{"compound": "Zn₄SnSiO₈", "space_group": "I-4, tetragonal", "system": "cell parameters taken from Zn₄GeSiO₈", "method": "HSE06@PBE", "theoretical Eg^dir [eV]": 3.832}
{"compound": "trihafnium tetranitride", "space_group": "I-43d, cubic", "measured": "Hf3N4 (cubic (c-Hf3N4), I-43d): band gap = 1.8 eV", "method": "HSE06@PBE", "theoretical Eg^dir [eV]": 3.071}
{"compound": "Zn2SSe", "space_group": "R3m", "method": "HSE03", "theoretical Eg^dir [eV]": 2.446}
{"compound": "AgCuO", "space_group": "Cmme", "system": "+2.4% uniaxial strain along [001]", "method": "HSE06", "remark": "doubtful: the step to a band edge, which was taken from another method's bands, may not hold here", "theoretical Eg^dir [eV]": 1.525}
{"compound": "Ge₃Si₃N₈", "space_group": "P-6, hexagonal", "system": "+2% (0001) biaxial strain, out-of-plane dimension fixed", "method": "HSE06@PBE", "theoretical Eg^dir [eV]": 4.224}
{"compound": "GaAl2N3", "space_group": "P3m1", "system": "+1% biaxial strain in the (0001) plane, other dimensions held", "measured": "GaAl2N3 (alloy, P63mc): band gap = 4.87 eV (film, optical transmittance and reflectance)", "method": "PBEsol", "theoretical Eg^dir [eV]": 2.818}
{"compound": "Ga₂Te₂ClI", "system": "sheet", "method": "PBEsol", "theoretical Eg^dir [eV]": 1.839}
{"compound": "BiAlO3", "space_group": "R3m", "method": "PBE", "theoretical Eg^dir [eV]": 3.045}
{"compound": "AlBN₂", "space_group": "P3m1, trigonal", "method": "optB88-vdW", "theoretical Eg^dir [eV]": 1.616}
{"compound": "CdZnSeTe", "space_group": "P3m1, trigonal", "system": "uniaxial strain ε = -3% along [1-100]", "method": "r2SCAN+rVV10", "theoretical Eg^dir [eV]": 0.987}
{"compound": "Ga₃PAs₂", "space_group": "P3m1, trigonal", "method": "HSE06", "theoretical Eg^dir [eV]": 1.728}
{"compound": "rutile hafnium dioxide", "space_group": "P4₂/mnm, tetragonal", "measured": "HfO2 (monoclinic, P21/c): smallest direct gap = 5.61 eV (powder, 300 K, diffuse reflectance)", "method": "GW (G0W0 from PBEsol)", "theoretical Eg^dir [eV]": 5.567}